Within rev-vdW-DF2, ScBN2 in Cm, no. 8 is found to have a formation energy of -1.24 eV/atom.
BaCrB3O7 in Cmme, no. 67 was studied in PBE+U, where its lattice constant a equals 8.294 Å, its lattice constant b equals 12.20 Å and its lattice constant c equals 4.664 Å.
Within rev-vdW-DF2, TaB in Fm-3m, no. 225 (at the lattice parameters of TaC) is found to have a density of states within about 0.2 eV of the Fermi level of 0.173 states/eV per atom and a mean Fermi velocity of 6.733 10⁵ m/s.
beta-SbO2 in C2/c was studied in DFT-PBEsol, where its lattice constant a equals 12.05 Å, its lattice constant b equals 4.874 Å, its lattice constant c equals 5.396 Å, its density equals 6.671 g/cm³, its mean distance to the nearest neighbour equals 2.008 Å and its β of the conventional cell equals 104.9 °. Measurements on it find a = 12.057, b = 4.835, c = 5.384 Å (single crystal, single-crystal X-ray diffraction, on the paper's own axes). Measurements on SbO2 (cervantite, Pna21) find a density of 6.64 g/cm³ (synthetic).
SrTiO3 in P4mm, no. 99 was studied in SevenNet-0+D3(BJ) (machine-learned potential), where its volume equals 12.0 Å³/atom. In the lab, SrTiO3 (Pm-3m) shows a volume of 11.91 Å³/atom (diffraction).
Within PBE+D3(BJ), gamma-InSe in R3m (+1% biaxial strain in the (0001) plane) (remark: without LO-TO splitting) is found to have a highest zone-center phonon of 218 cm-1. In experiments on unstrained InSe (gamma (layered), R3m), the highest zone-centre phonon is 227 cm⁻¹ (Raman).
Within GW (G0W0 from PBE), MgZn3O4 in Amm2 is found to have a calculated band gap of 2.80 eV. When Mg0.25Zn0.75O (alloy, wurtzite, P63mc) is measured, the band gap is 3.8 eV (film, 300 K, optical absorption).
Within DFT-r2SCAN, ordered Sr0.5Ca0.5Te in P4/mmm, no. 123 is found to have a density of 4.515 g/cm³, a mean distance to the nearest neighbour of 3.277 Å, a lattice constant a of 4.635 Å, a lattice constant c of 6.554 Å and a mean distance from the Te site to its 6 nearest neighbours of 3.277 Å.
La2ScTiO6 in P4/mmm (at 3 GPa) was studied in DFT-PBE, where its lattice constant a equals 5.645 Å, its lattice constant c equals 3.998 Å, its density equals 6.081 g/cm³, its mean distance to the nearest neighbour equals 2.139 Å, its shortest distance from O to its first shell of neighbours equals 1.949 Å and its longest distance from O to its first shell of neighbours equals 2.043 Å.
hexagonal CdTe in P6_3mc, no. 186 was studied in DFT (LDA), where its volume equals 33.1 Å³/atom. Measurements on CdTe (F-43m) find a volume of 34.01 Å³/atom (diffraction).
GdY2MoB7 in Cmcm, no. 63 was studied in PBE+U, where its largest spin moment on one atom equals 6.930 μB.
Within optB88-vdW, ordered Na0.5K0.5HS in Pccm, no. 49 is found to have a calculated smallest direct gap of 2.933 eV.